Computed values

formula, symmetry, case, observed, functional, remark, result
Nd2CuO4-type La2PdO4, -, -, -, PBEsol, -, formation energy -2.44 eV per atom
Li3NbS4, P-43m, on the lattice of Li3CrS4, -, HSEsol, -, theoretical smallest direct gap 4.016 eV
Ge3 Pb1 Si2, C222, "+3% equibiaxial strain in (010), other strain components zero", -, PET-OMAD-S (machine-learned potential), -, "energy relative to the unstrained cell 16.81 meV/atom; mean in-plane stress, positive in tension 3.519 GPa"
Hf2 O8 Ti1 Zr1, Cm, 2 GPa, -, r2SCAN, -, lattice constant a 10.98 Å; lattice constant b 3.941 Å; lattice constant c 7.851 Å; density 6.520 g/cm³; mean distance to the nearest neighbour 2.000 Å; shortest distance from O to its first shell of neighbours 1.930 Å
Dy2IrNi, Fm-3m, "+1.5% uniaxial strain along [001], other dimensions held", -, PBEsol, "doubtful: the cells may be in different spin or electronic states, so their differences needn't come from the stated change", "density of states within about 0.2 eV of the Fermi level 3.215 states/eV per atom; mean Fermi velocity 1.056 10⁵ m/s; spin polarisation near the Fermi level -85.43 %; energy relative to the unstrained cell -28.97 meV/atom; uniaxial stress, positive in tension 1.484 GPa"
C1 Hf2 N2 Ti1, I4mm, "+1% equibiaxial strain in (001), other strain components zero", -, PBEsol, -, mean distance to the nearest neighbour 2.167 Å; shortest distance from Hf to its first shell of neighbours 2.171 Å; longest distance from Hf to its first shell of neighbours 2.349 Å
Co2 Ti1, P6_3/mmc, -, Co2 Ti1 (Fd-3m): volume = 12.55 Å³/atom (diffraction), PBE, -, volume 12.2 Å³ per atom
calcite-type titanium borate, -, -, -, PBEsol, -, net magnetic moment 0.20 μB per atom
Al1 Lu2 O6 Sc1, P-6m2, -, -, HSEsol, -, theoretical band gap 4.63 eV
wurtzite gallium arsenide, -, -, GaAs (F-43m): volume = 22.59 Å³/atom (diffraction), PBE, -, volume 24.0 Å³ per atom
PbZrO3 (PZO), Pm-3m, 5 GPa, -, r2SCAN, -, Poisson's ratio (Hill average) 0.295; longitudinal speed of sound in a polycrystal 6.175 km/s; transverse speed of sound in a polycrystal 3.328 km/s; elastic Debye temperature 458.9 K
YScGaN3, Cm, -3% biaxial strain in the (001) plane, -, PBE, -, mean electron effective mass 0.26 electron masses